[r²SCAN] Mn3Ir [I4/mmm], (213) surface: γ_surf = 2.0 J/m^2
[r²SCAN] Ba2CuZrN3 [P4/nmm]: net magnetic moment μ = 0.0 μ_B/atom
[r²SCAN] BaGa2Si4 [Cmc21], spin-paired calculation: ΔEf = -0.3 eV per atom
[r²SCAN] MgTiO2 [R-3m]: largest atom-resolved magnetic moment = 0.82 Bohr magnetons, net magnetization = 0.00 T, magnitude of the spin polarization at the Fermi level = 0.00 %, energy change from FM to the most stable non-FM ordering = -31 meV per magnetic atom
[r²SCAN] LaYTa2O8 [C2]: net magnetic moment μ = 0.0 μ_B/atom
[r²SCAN] Mn5Fe2S8 [Cm]: elastic shear modulus = 17 GPa, modulus of elasticity = 45 GPa
[r²SCAN+rVV10] Au2SbI [P-1]: density ρ = 9.94 g/cc, ΔE vs. competing phases = 60 meV per atom, E_coh = 3.05 eV per atom, density of states at the Fermi level = 0.24 per eV per atom
[r²SCAN] InThMo2N5 [P3]: cell volume per atom = 13 Å³/atom
[r²SCAN+rVV10] ScPtGe2As5 [P-1]: ΔEf = -0.5 eV per atom
[r²SCAN] MgNiCr4S8 [I-4m2], (211)-oriented surface (remark: may be polar): γ_surf = 0.9 J/m^2
[r²SCAN+U] MoO2 [I41/amd]: cell volume per atom = 13 Å³/atom; vs measured: MoO2 (P21/c): volume 10.96 Å³/atom (diffraction)
[HSE06] NaCaGd2Y3O5Br2Cl4 [Cm]: theoretical minimum direct band gap = 0.87 eV, density ρ = 4.23 g/cc, ΔE vs. competing phases = 56 meV per atom
[r²SCAN] ScFeAs2 [P3m1]: ΔEf = -0.5 eV per atom
[r²SCAN+rVV10] RuV2O7 [Cmmm]: net magnetic moment μ = 0.0 μ_B/atom
[r²SCAN+rVV10] L12 Fe3Ge: density ρ = 8.20 g/cc, ΔE vs. competing phases = -21 meV per atom, E_coh = 4.80 eV per atom, density of states at the Fermi level = 0.35 per eV per atom
[r²SCAN] Mg6SiO8 [Fm-3m]: net magnetic moment μ = 0.0 μ_B/atom
[r²SCAN+rVV10] B2SeS2 [C2/c]: net magnetic moment μ = 0.0 μ_B/atom
[r²SCAN] Cs2SbBrCl5 [I41/amd], (102) surface (remark: perhaps lowered by a distortion): γ_surf = 0.1 J/m^2
[r²SCAN] WMoCr2C4 [R-3m]: cell volume per atom = 9 Å³/atom
[r²SCAN] Ba4MnFeNbSbO12 [P42mc]: elastic shear modulus = 86 GPa, modulus of elasticity = 214 GPa
[PBEsol] Fe5Pt3 [Cmmm]: density ρ = 13.84 g/cc, ΔE vs. competing phases = 56 meV per atom, density of states at the Fermi level = 0.89 per eV per atom
[PBEsol] YMnB2 [Pnma]: net magnetic moment μ = 0.0 μ_B/atom
[HSE06] Cd6BeNiCr16S32 [Cm]: theoretical band gap = 1.6 eV
[HSE06] Ca4RuO6 [R-3c]: theoretical band gap = 1.9 eV